{"formula": "W4Ta3Ti", "sg": "Immm", "xc": "DFT (r2SCAN)", "shear modulus [GPa]": 76.0, "Young's modulus [GPa]": 206, "Poisson ratio": 0.36, "density [g/cm³]": 16.6, "hydrostatic bulk modulus [GPa]": 238, "universal anisotropy index": 0.05}
{"formula": "SrBaSi", "sg": "Pnma", "xc": "DFT (r2SCAN)", "shear modulus [GPa]": 16.8, "Young's modulus [GPa]": 42.3, "Poisson ratio": 0.26, "density [g/cm³]": 3.87, "hydrostatic bulk modulus [GPa]": 29.0, "universal anisotropy index": 0.17}
{"formula": "SnCdCa", "sg": "P-62m", "xc": "DFT (r2SCAN)", "calculated band gap [eV]": 0.00}
{"formula": "NiFeYGe2", "sg": "I-4m2", "xc": "DFT (r2SCAN)", "shear modulus [GPa]": 55.2, "Young's modulus [GPa]": 143, "Poisson ratio": 0.30, "density [g/cm³]": 7.10, "hydrostatic bulk modulus [GPa]": 117, "universal anisotropy index": 0.16}
{"formula": "UNaO3", "sg": "Pnma", "xc": "r2SCAN+U", "largest spin moment within a sphere [μB]": 0.92, "mean spin splitting in the top 1 eV of filled states [eV]": 0.000, "mean spin splitting in the bottom 1 eV of empty states [eV]": 0.010, "best other order less best altermagnet [meV per magnetic atom]": 1.8, "observed": "ordered moment = 0.2 μB (for U, roughly, at a low temperature, by neutron diffraction, on a powder)"}
{"formula": "Sc5GeBi4", "sg": "I4/m", "xc": "r2SCAN+rVV10", "electrons per atom (filled shells, Bi 6s)": 1.7, "band centre from the Fermi level (filled shells, Bi 6s) [eV]": -10.62, "electrons per atom (filled shells, Bi 6p)": 3.9, "band centre from the Fermi level (filled shells, Bi 6p) [eV]": -2.09}
{"formula": "ZnMn2Hf3", "sg": "P4/mmm", "xc": "DFT (r2SCAN)", "states at the Fermi level per eV per atom of its element (Hf 5d)": 0.78, "states at the Fermi level per eV per atom of its element (Mn 3d)": 1.33, "states at the Fermi level per eV per atom of its element (Zn 3d)": 0.015}
{"formula": "SrYAgTe3", "sg": "Cmcm", "xc": "r2SCAN+rVV10", "elastic constant (C44) [GPa]": 1.6, "elastic constant (C55) [GPa]": 22.7, "elastic constant (C66) [GPa]": 31.7}